{"compound": "Ir2CuAl", "space_group": "Fm-3m", "method": "revTPSS", "volume [Å³/atom]": 13.1}
{"compound": "Nb2Pd3", "space_group": "Immm", "system": "-1.5% uniaxial strain along [010]", "method": "hybrid DFT (HSE06)", "volume [Å³/atom]": 15.7}
{"compound": "tetragonal SrPtGe3", "space_group": "I4mm, #107", "system": "at 5 GPa", "method": "DFT (LDA)", "volume [Å³/atom]": 19.0}
{"compound": "rhombohedral ordered K0.8Li0.2I", "space_group": "R-3m, #166", "method": "MACE-MPA-0 (machine-learned potential)", "volume [Å³/atom]": 42.0}
{"compound": "C11b Ti2Pd", "system": "-0.75% uniaxial strain along [100]", "method": "DFT-PBEsol", "volume [Å³/atom]": 15.5, "observed": "unstrained Ti2Pd (I4/mmm): volume = 16.00 Å³/atom (diffraction)"}
{"compound": "orthorhombic HgPb2Sn2Te5", "space_group": "Imm2, #44", "method": "TM", "volume [Å³/atom]": 31.3}
{"compound": "trigonal NiCuSb2", "space_group": "P-3m1, #164", "method": "HSEsol", "volume [Å³/atom]": 17.7, "observed": "volume = 18.26 Å³/atom (diffraction)"}
{"compound": "monoclinic GaBrI2", "space_group": "C2/m, #12", "system": "at 1.5 GPa", "method": "DFT (LDA)", "volume [Å³/atom]": 33.2}
{"compound": "monoclinic Ba2Ga2O5", "space_group": "C2/m, #12", "method": "DFT-PBEsol", "volume [Å³/atom]": 14.8}
{"compound": "trigonal Cd2OS", "space_group": "P3m1, #156", "system": "at 1.5 GPa", "method": "DFT-PBEsol", "volume [Å³/atom]": 19.7}
{"compound": "tetragonal AgSbSn", "space_group": "I4mm, #107", "method": "r²SCAN+SOC", "volume [Å³/atom]": 24.3}
{"compound": "rhombohedral IrRh3P4S4", "space_group": "R3, #146", "method": "DFT (r2SCAN)", "volume [Å³/atom]": 15.2}
{"compound": "tetragonal Al2Y", "space_group": "I4/mmm, #139", "method": "SCAN+rVV10", "volume [Å³/atom]": 21.0}
{"compound": "monoclinic YHTeSe", "space_group": "Pm, #6", "method": "PET-OMAD-S+D3(BJ) (machine-learned potential)", "volume [Å³/atom]": 24.2}
{"compound": "rhombohedral CdCN2", "space_group": "R-3m, #166", "system": "+1% biaxial strain in the (0001) plane", "method": "r²SCAN+D3(BJ)-ATM", "volume [Å³/atom]": 13.3, "observed": "unstrained CdCN2 (R-3m): volume = 13.10 Å³/atom (diffraction)"}
{"compound": "monoclinic ordered Sc0.25In0.25Ga0.5N", "space_group": "P2/m, #10", "system": "+3% uniaxial strain along [001]", "method": "DFT-PBEsol", "volume [Å³/atom]": 10.8}
{"compound": "CdI2-type PdTe2", "method": "r²SCAN+rVV10", "volume [Å³/atom]": 24.6, "observed": "volume = 23.90 Å³/atom (113 K, diffraction)"}
{"compound": "rhombohedral Ag5Sn", "space_group": "R32, #155", "system": "+1.2% biaxial strain in the (10-10) plane", "method": "DFT (r2SCAN)", "volume [Å³/atom]": 18.4}
{"compound": "tetragonal TiAg2", "space_group": "P4/nmm, #129", "method": "DFT (r2SCAN)", "volume [Å³/atom]": 17.2}
{"compound": "CsKPdI4", "space_group": "Pmmm", "method": "DFT-PBEsol", "volume [Å³/atom]": 44.9}
{"compound": "Mo3Co", "space_group": "Cmmm", "method": "r²SCAN+rVV10", "volume [Å³/atom]": 14.1}
{"compound": "monoclinic Rb2LiAgThO4", "space_group": "Cm, #8", "method": "DFT (LDA)", "volume [Å³/atom]": 16.6}
{"compound": "α-Sn", "space_group": "Fd-3m, #227", "method": "PET-MAD-S 1.6 (machine-learned potential)", "volume [Å³/atom]": 35.6, "observed": "volume = 34.19 Å³/atom (diffraction)"}
{"compound": "CaCo2Si2", "space_group": "I4/mmm", "system": "-2.4% biaxial strain in the (001) plane", "method": "hybrid DFT (HSE06)", "volume [Å³/atom]": 14.2}
{"compound": "tetragonal HfNi2Si2", "space_group": "I4/mmm, #139", "system": "at 10 GPa", "method": "SevenNet-0 (machine-learned potential)", "volume [Å³/atom]": 12.9}
{"compound": "CsSrScI6", "space_group": "P312", "method": "PET-OMAD-S (machine-learned potential)", "volume [Å³/atom]": 50.2}
{"compound": "triclinic Na2AsPS4", "space_group": "P1, #1", "method": "r²SCAN+D3(BJ)", "volume [Å³/atom]": 22.4}
{"compound": "triclinic ordered Cs0.5K0.5SbS0.5Se1.5", "space_group": "P1, #1", "method": "SevenNet-0 (machine-learned potential)", "volume [Å³/atom]": 39.3}
{"compound": "cubic W", "space_group": "Pm-3n, #223", "method": "MS-B86bl", "volume [Å³/atom]": 16.0, "observed": "volume = 16.42 Å³/atom (diffraction)"}
{"compound": "α-CuInSe2", "system": "at 2 GPa", "method": "PET-OMat-S (machine-learned potential)", "volume [Å³/atom]": 24.5, "observed": "CuInSe2 (I-42d) at ambient pressure: volume = 24.29 Å³/atom (diffraction)"}
{"compound": "monoclinic Ag3NbS2TeSe", "space_group": "Cm, #8", "system": "+2% biaxial strain in the (001) plane", "method": "SevenNet-0 (machine-learned potential)", "volume [Å³/atom]": 30.7}
{"compound": "Nb4Au", "space_group": "Fmmm", "method": "PET-OMat-S (machine-learned potential)", "volume [Å³/atom]": 18.1}